Simulation summary

compound, space group, functional, result, experimental value
IrAl, "R-3m, rhombohedral", LDA, density ρ 13.30 g/cm³; mean distance to the closest neighbouring atom 2.578 Å; unit-cell parameter a 2.807 Å; unit-cell parameter c 12.03 Å; mean distance between the aluminum site and the 12 closest atoms 2.692 Å, IrAl (Pm-3m): density = 13.709 g/cm³ (X-ray)
CoNi2Pd, P2/m, PBEsol, density ρ 10.10 g/cm³; mean distance to the closest neighbouring atom 2.533 Å; unit-cell parameter a 4.376 Å; cell length b 2.565 Å; unit-cell parameter c 4.392 Å; conventional unit cell angle β 109.4 °, -
Ba3WS6, "Fm-3m, cubic", PBE, density ρ 4.444 g/cm³; mean distance to the closest neighbouring atom 2.701 Å; unit-cell parameter a 10.56 Å; average distance from the S site to the atoms in its nearest-neighbour shell 2.374 Å, -
CuW2O6, "Fm-3m, cubic", PBEsol, density ρ 7.774 g/cm³; mean distance to the closest neighbouring atom 2.005 Å; unit-cell parameter a 7.666 Å; mean distance between the copper site and the 12 closest atoms 2.710 Å, -
c-BP, -, PBEsol, density ρ 3.004 g/cm³; mean distance to the closest neighbouring atom 1.958 Å; unit-cell parameter a 4.521 Å; mean distance between the boron site and the 4 closest atoms 1.958 Å, "density = 2.97 g/cm³ (cubic, theoretical density), a = 4.534 Å (zinc blende, single crystal, X-ray diffraction)"
MgCu2-type SrAl2, "Fd-3m, cubic", r2SCAN, density ρ 3.332 g/cm³; mean distance to the closest neighbouring atom 3.090 Å; unit-cell parameter a 8.265 Å; mean distance between the strontium site and the 16 closest atoms 3.464 Å, "a = 8.325 Å; SrAl2 (orthorhombic, Imma): density = 3.12 g/cm³"
Na2CoGeO4, P-3m1, PBEsol, density ρ 4.043 g/cm³; mean distance to the closest neighbouring atom 2.012 Å; unit-cell parameter a 2.984 Å; unit-cell parameter c 12.87 Å; mean distance between the cobalt site and the 6 closest atoms 1.941 Å, -
YIn2N3, "P-3m1, trigonal", PBE, density ρ 7.338 g/cm³; mean distance to the closest neighbouring atom 2.386 Å; unit-cell parameter a 3.407 Å; unit-cell parameter c 8.116 Å; mean distance between the indium site and the 6 closest atoms 2.385 Å, -
BaCaTi2O6, "I-42m, tetragonal", LDA, density ρ 5.265 g/cm³; mean distance to the closest neighbouring atom 2.076 Å; unit-cell parameter a 5.453 Å; unit-cell parameter c 7.831 Å; mean distance between the barium site and the 12 closest atoms 2.751 Å, -
Hf2NbCN2, "Imm2, orthorhombic", r2SCAN, density ρ 11.76 g/cm³; mean distance to the closest neighbouring atom 2.228 Å; unit-cell parameter a 3.191 Å; cell length b 4.510 Å; unit-cell parameter c 9.616 Å; mean distance between the niobium site and the 6 closest atoms 2.275 Å, -
MnPtS2, "C2/m, monoclinic", PBE, density ρ 7.170 g/cm³; mean distance to the closest neighbouring atom 2.394 Å; unit-cell parameter a 7.450 Å; cell length b 3.584 Å; unit-cell parameter c 5.937 Å; conventional unit cell angle β 113.4 °, -
In2Ga, "Cmcm, orthorhombic", PBEsol, density ρ 7.191 g/cm³; mean distance to the closest neighbouring atom 3.059 Å; unit-cell parameter a 4.762 Å; cell length b 13.77 Å; unit-cell parameter c 4.216 Å, -
Janus SnSSe, -, PBE+D3(BJ), density ρ 5.291 g/cm³; mean distance to the closest neighbouring atom 2.643 Å; unit-cell parameter a 3.753 Å; unit-cell parameter c 5.910 Å; mean distance between the tin site and the 6 closest atoms 2.657 Å, -
La2MnSiO6, "P4/mmm, tetragonal", PBEsol, density ρ 6.900 g/cm³; mean distance to the closest neighbouring atom 1.981 Å; unit-cell parameter a 3.744 Å; unit-cell parameter c 7.844 Å; mean distance between the manganese site and the 4 closest atoms 1.872 Å, -
La2LuAl3O9, Cmmm, PBE, density ρ 7.040 g/cm³; mean distance to the closest neighbouring atom 2.024 Å; unit-cell parameter a 5.328 Å; cell length b 15.95 Å; unit-cell parameter c 3.762 Å; mean distance between the lutetium site and the 12 closest atoms 2.623 Å, -
Al2TeSe, P63mc, r2SCAN+D3(BJ), density ρ 3.861 g/cm³; mean distance to the closest neighbouring atom 2.544 Å; unit-cell parameter a 3.912 Å; unit-cell parameter c 16.91 Å; mean distance between the aluminum site and the 4 closest atoms 2.560 Å, -
CoPt2Si6, "P-3m1, trigonal", PBEsol, density ρ 7.746 g/cm³; mean distance to the closest neighbouring atom 2.361 Å; unit-cell parameter a 3.924 Å; unit-cell parameter c 9.927 Å; mean distance between the platinum site and the 8 closest atoms 2.478 Å, -
MgSO4, "I-4, tetragonal", PBEsol, density ρ 1.922 g/cm³; mean distance to the closest neighbouring atom 1.553 Å; unit-cell parameter a 5.221 Å; unit-cell parameter c 7.630 Å; mean distance between the magnesium site and the 4 closest atoms 1.933 Å, MgSO4 (orthorhombic): density = 2.93 g/cm³ (observed density)
ZrSiO4, "P-4m2, tetragonal", r2SCAN, density ρ 4.927 g/cm³; mean distance to the closest neighbouring atom 1.869 Å; unit-cell parameter a 3.305 Å; unit-cell parameter c 5.655 Å; mean distance between the silicon site and the 4 closest atoms 1.797 Å, "ZrSiO4 (zircon, I41/amd): density = 4.68 g/cm³ (theoretical density)"
Mn2CoO3, "P-3m1, trigonal", PBEsol, density ρ 6.209 g/cm³; mean distance to the closest neighbouring atom 2.118 Å; unit-cell parameter a 3.102 Å; unit-cell parameter c 6.960 Å; mean distance between the cobalt site and the 6 closest atoms 2.106 Å, -
Sb2Ga2PAs3, Pm, PBEsol, density ρ 5.176 g/cm³; mean distance to the closest neighbouring atom 2.456 Å; unit-cell parameter a 5.350 Å; cell length b 3.903 Å; unit-cell parameter c 9.952 Å; conventional unit cell angle β 99.57 °, -
TaNbS5, "P2_1/m, monoclinic", r2SCAN, density ρ 3.557 g/cm³; mean distance to the closest neighbouring atom 2.257 Å; unit-cell parameter a 6.104 Å; cell length b 4.578 Å; unit-cell parameter c 14.51 Å; conventional unit cell angle β 90.10 °, -
CdSnO2, "P4/nmm, tetragonal", r2SCAN+D3(BJ), density ρ 6.868 g/cm³; mean distance to the closest neighbouring atom 2.223 Å; unit-cell parameter a 4.011 Å; unit-cell parameter c 7.910 Å; mean distance between the cadmium site and the 4 closest atoms 2.207 Å, -
Li2La2SnSi2, "Cmc2_1, orthorhombic", PBEsol, density ρ 5.020 g/cm³; mean distance to the closest neighbouring atom 2.760 Å; unit-cell parameter a 4.515 Å; cell length b 19.17 Å; unit-cell parameter c 7.132 Å; mean distance between the tin site and the 3 closest atoms 2.631 Å, -
CaY2FeO6, R-3, PBEsol, density ρ 5.064 g/cm³; mean distance to the closest neighbouring atom 1.993 Å; unit-cell parameter a 5.671 Å; unit-cell parameter c 13.06 Å; mean distance between the yttrium site and the 6 closest atoms 2.305 Å, -
Ru2CoSn, P42/mmc, PBEsol, density ρ 11.08 g/cm³; mean distance to the closest neighbouring atom 2.608 Å; unit-cell parameter a 6.109 Å; unit-cell parameter c 6.101 Å, -
1T-TaS2, -, PBE+D3(BJ), density ρ 7.317 g/cm³; mean distance to the closest neighbouring atom 2.466 Å; unit-cell parameter a 3.330 Å; unit-cell parameter c 5.793 Å; mean distance between the tantalum site and the 6 closest atoms 2.466 Å, "density = 7.1 g/cm³ (1s, pycnometry), a = 3.36, c = 5.9 Å (1T, 298 K, powder X-ray diffraction)"
KScTi2O6, Amm2, PBE, density ρ 3.718 g/cm³; mean distance to the closest neighbouring atom 1.968 Å; unit-cell parameter a 7.686 Å; cell length b 5.498 Å; unit-cell parameter c 5.829 Å; mean distance between the scandium site and the 12 closest atoms 2.700 Å, -
AgMgBO3, "P6_3/mmc, hexagonal", PBEsol, density ρ 5.055 g/cm³; mean distance to the closest neighbouring atom 1.698 Å; unit-cell parameter a 5.100 Å; unit-cell parameter c 5.571 Å; mean distance between the silver site and the 8 closest atoms 2.610 Å, -
ZnSnN2, "Pmn2_1, orthorhombic", r2SCAN, density ρ 6.453 g/cm³; mean distance to the closest neighbouring atom 2.035 Å, -
ordered Hg0.5Cd0.5S, "Cm, monoclinic", PBE, density ρ 5.916 g/cm³; mean distance to the closest neighbouring atom 2.574 Å; unit-cell parameter a 15.57 Å; cell length b 4.221 Å; unit-cell parameter c 10.02 Å; conventional unit cell angle β 105.3 °, -
Sr2SnRuO6, I4/m, PBE, density ρ 6.177 g/cm³; mean distance to the closest neighbouring atom 2.132 Å; unit-cell parameter a 5.676 Å; unit-cell parameter c 8.195 Å; mean distance between the tin site and the 6 closest atoms 2.088 Å, -